First-principles data

compound, space group, system, experimental value, method, remark, result
monoclinic Ge₇Si, "C2/m, No. 12", -, -, DFT-PBE, -, V/N 24 A^3/atom
trigonal MgCdSSe(11-20) surface, "P3m1, No. 156", 16.7 Å film, -, DFT-PBEsol, -, surface energy γ 0.4 J/m^2
orthorhombic Mg₂SnS₃(010) surface, "Immm, No. 71", 5.5 Å film, -, optB86b-vdW, -, electron affinity 2.9 eV
tetragonal MgHg₂ZnTe₄, "I-4, No. 82", -, -, DFT (LDA), -, electron effective mass 0.04 mₑ
SbSI, Pnma, "Bi substituting for Sb, 1 in 8", "undoped SbSI (paraelectric orthorhombic Pnma): band gap 1.89 eV (single crystal, 300 K, optical absorption spectroscopy)", HSE06@PBE, -, calculated max. energy gap near EF 2.238 eV; calculated energy gap between occupied and unoccupied states 2.238 eV
tetragonal GdNiSi, "P4/nmm, No. 129", -, -, PET-OMat-S (machine-learned potential), -, ΔHf -0.8 eV per atom
SnPtS2Se2, P2/m, -, -, MACE-MPA-0+D3(BJ) (machine-learned potential), -, G_VRH 25.85 GPa; Young's modulus E in the Hill approximation 66.90 GPa; Poisson's ratio (Hill) 0.294
rhombohedral Ga₃Al₂As₅(11-20) surface, "R3m, No. 160", 8.1 Å film, -, vdW-DF-C09, -, electron affinity 4.0 eV
MgC2, I4/mmm, "(001) surface, 11.2 Å film", -, DFT-PBE, -, calculated E_gap 2.4 eV
hexagonal SbVS₄, "P-6m2, No. 187", "Ti-for-vanadium substitution (Ti(V)), 1 in 4", -, PBE+D3(BJ), -, N(E) within ~0.4 eV of EF 0.485 states/eV per atom; spin polarization near EF 1.21 %
YScN2, P4/mmm, "(110) surface, 4.7 Å film", -, DFT-HSE06, -, "calculated direct gap Eg,dir 1.465 eV"
rhombohedral BiSbTe₃, "R-3m, No. 166", "2D form, 3 layers", -, DFT (LDA), -, ionization potential (IP) 5.0 eV
Ge₂PBr, -, 2D form, -, DFT (LDA), -, ionization potential (IP) 5.8 eV
CoMnN2, R3m, "(11-20) surface, 6.0 Å film", -, DFT-PBEsol, doubtful, electron work function 5.2 eV
orthorhombic Ti₂V₄TaNbSi₈, "Amm2, No. 38", -, -, DFT-PBEsol, -, ΔHf -0.4 eV per atom
rock-salt SnAs, "Fm-3m, No. 225", -, -, WC, -, ΔHf -0.1 eV per atom
BaSrZrSnO6, I4/mmm, -, -, DFT-r2SCAN, -, V/N 14 A^3/atom
Pb3SSeTe, P3m1, "(11-20) surface, 6.5 Å film", -, DFT-PBE, doubtful: it includes the strain energy of another functional's geometry, surface energy γ 0.4 J/m^2
α-Ti, P63/mmc, -, -, DFT (LDA), -, N(E) within ~0.4 eV of EF 1.392 states/eV per atom
PtPdSe2S2, Pc, -, -, HSE06@PBE, -, calculated E_gap 0.8 eV
hexagonal TaNbS₄, "P6₃/mmc, No. 194", "neutral Ta vacancy defect (Vac(Ta)), 36-atom cell", -, PBE+D3(BJ), -, mean outward relaxation of the nearest neighbours around the defect -0.005 Å; displacement d_max of the most displaced host atom 0.125 Å
cubic CsBa₃, "Fm-3m, No. 225", -, -, DFT-PBEsol, -, N(E) within ~0.4 eV of EF 1.637 states/eV per atom; G_VRH 2.60 GPa; Young's modulus E in the Hill approximation 6.85 GPa; enthalpy of mixing ΔH_mix with respect to pure Im-3m barium and Im-3m cesium 160.8 meV atom⁻¹; Poisson's ratio (Hill) 0.320
monoclinic V₂Mo₈Ge₃Si₃, "C2, No. 5", "neutral Mo vacancy defect (Va(Mo)) (13-fold site), 32-atom cell, from the pure elements", -, DFT-PBE, -, E_f 1.6 eV
monoclinic Sn₃Si₇C₂, "Cm, No. 8", -, -, PET-OMat-S (machine-learned potential), -, V/N 19 A^3/atom